Computed values

Formula & Space group & Case & Method & Remark & Result & measured \\
\hline
vanadium monosulfide & Cmcm & - & r²SCAN & doubtful: a missing or small moment may come from starting with too little spin, or none & energy of formation -1.03 eV/atom & VS (phase not stated): formation enthalpy = -188 kJ/mol (298 K) \\
chalcopyrite ZnGeSb$_{2}$ & - & - & GGA-PBE & - & energy of formation -0.02 eV/atom & - \\
MgZnO$_{2}$ & P3m1 & P3m1 ordering, 17% unlike pairs & MACE-MPA-0+D3(BJ) (machine-learned potential) & - & energy relative to the P3m1 order with 33% unlike pairs 1.340 meV/atom & - \\
rubidium trisulfide & Cmc2$_{1}$ & cell parameters taken from K$_{2}$S$_{3}$ & GGA-PBEsol & - & mean electron mass 0.52 m_e & - \\
D019 Ti3Ga & P63/mmc & - & GGA-PBEsol & without LO-TO splitting & top optical phonon 287 cm-1 & - \\
HfPtSi & F$\bar{4}$3m & - & GW (G₀W₀@PBEsol) & - & computed smallest direct gap 2.640 eV & - \\
Sn3ZnO4 & Pmm2 & Pmm2 order with 35% unlike pairs & PBE+D3(BJ) & - & lattice constant a 3.810 Å; lattice constant b 7.775 Å; lattice constant c 4.703 Å; density 5.788 g/cm³; mean distance to the nearest neighbour 2.121 Å & - \\
K$_{6}$CSe & P$\bar{6}$m2 & - & PET-MAD-S 1.6 (machine-learned potential) & - & elastic constant C11 -118.6 GPa; elastic constant C12 147.5 GPa; elastic constant C13 6.63 GPa; elastic constant C33 24.95 GPa; elastic constant C44 0.45 GPa & - \\
CaCu5-type lanthanum pentanickel & - & - & GGA-PBE & - & volume 14.4 Å³/atom & volume = 14.42 Å³/atom (diffraction) \\
InGaAsBi & Pmm2 & - & GGA-PBEsol & without LO-TO splitting & top optical phonon 209 cm-1 & - \\
Ga$_{4}$Al$_{3}$P$_{7}$ & Cm & cell parameters taken from Ga$_{4}$Al$_{3}$As$_{7}$ & GGA-PBEsol & - & hole mass (harmonic mean over directions) 0.222 m_e & - \\
VRu$_{2}$NiSi$_{4}$ & Pm & cell parameters taken from HfRu$_{2}$NiSi$_{4}$ & GGA-PBEsol & - & net moment 0.13 μB/atom & - \\
TiNbN$_{2}$ & P321 & - & MACE-MPA-0 (machine-learned potential) & - & shear modulus (Hill average) 107.1 GPa; Young's modulus (Hill average) 285.1 GPa; elastic constant C11 427.9 GPa; elastic constant C12 238.7 GPa; elastic constant C13 168.3 GPa; elastic constant C33 525.4 GPa & - \\
β-lead fluoride & - & - & GGA-PBE & without LO-TO splitting & top optical phonon 236 cm-1 & highest zone-centre phonon = 257 cm⁻¹ (300 K, Raman scattering) \\
wurtzite AlAs & P63mc & - & CHGNet 0.3.0 (machine-learned potential) & - & volume 23.6 Å³/atom & AlAs (F-43m): volume = 22.67 Å³/atom (diffraction) \\
SrCuN & P6$_{3}$/mmc & - & HSEsol & - & computed band gap 0.60 eV & - \\